First-principles data

In<sub>2</sub>Al<sub>3</sub>P<sub>2</sub>As<sub>3</sub> [Imm2] (at the lattice parameters of Ga<sub>2</sub>Al<sub>3</sub>P<sub>2</sub>As<sub>3</sub>) was studied in HSE, where its calculated band gap equals 1.93 eV.
Within GGA-PBE, Zr2TiSnS8 [C2/c] (remark: doubtful: the gap is so narrow that the bands may be crossed or inverted) is found to have a calculated band gap of 0.04 eV.
Within GGA-PBE, cubic perovskite AgTaO<sub>3</sub> (at the lattice parameters of KTaO<sub>3</sub>) is found to have a calculated band gap of 1.67 eV.
An ultrathin sheet of ZrSnO<sub>4</sub> was studied in DFT-LDA, where its calculated band gap equals 2.68 eV.
MgFeO2 [R-3m] was studied in WC, where its calculated band gap equals 0.00 eV.
In experiments on unstrained CdTe (phase not stated), the band gap is 1.44 eV (298 K, one of two polymorphs). Within GGA-PBE, cinnabar-phase CdTe (biaxial ε<sub>∥</sub> = +1.5%, (10-10) plane) is found to have a calculated band gap of 0.00 eV.
Within r²SCAN, an ultrathin sheet of InGe<sub>2</sub>SbS<sub>5</sub> is found to have a calculated band gap of 0.95 eV.
In the lab, Ga4PAs3 (alloy, F-43m) shows a band gap of 1.72 eV (film, photoluminescence). Within HSE, Ga<sub>4</sub>PAs<sub>3</sub> [P-4m2] (at the lattice parameters of Al<sub>4</sub>PAs<sub>3</sub>) is found to have a calculated band gap of 1.39 eV.